When CdSnPCl (space group P3m1) is calculated with rev-vdW-DF2, the lattice constant a is 3.338 Å, the lattice constant c is 20.06 Å, the density is 5.105 g/cm³ and the mean distance to the nearest neighbour is 2.772 Å.
We ran DFT (PBE) on Sr2ZrTiO6 (space group Pmm2) and found that its lattice constant a is 4.055 Å, its lattice constant b is 8.031 Å, its lattice constant c is 4.166 Å, its density is 5.023 g/cm³, its mean distance to the nearest neighbour is 2.094 Å and its shortest distance from Ti to another atom is 1.823 Å.
We ran DFT (PBE) on farringtonite Mg3P2O8 (space group P2_1/c) and found that its lattice constant a is 5.117 Å, its lattice constant b is 8.322 Å, its lattice constant c is 8.941 Å, its density is 2.661 g/cm³, its mean distance to the nearest neighbour is 1.655 Å and its β of the conventional cell is 120.5 °. Measurements on Mg3P2O8 (P21/c) find a = 7.604, b = 8.239, c = 5.079 Å (farringtonite, Mg3(PO4)2-I, 298 K, P21/n setting, powder XRD, on the paper's own axes) and a density of 2.74 g/cm³ (farringtonite, measured specific gravity).
We ran DFT (PBE) on Cu6GaBi (space group P-6m2) (+1% biaxial strain in the (0001) plane) and found that its lattice constant a is 5.731 Å, its lattice constant c is 4.161 Å, its density is 9.261 g/cm³, its mean distance to the nearest neighbour is 2.591 Å, its shortest distance from Bi to its first shell of neighbours is 2.798 Å and its longest distance from Bi to its first shell of neighbours is 2.866 Å.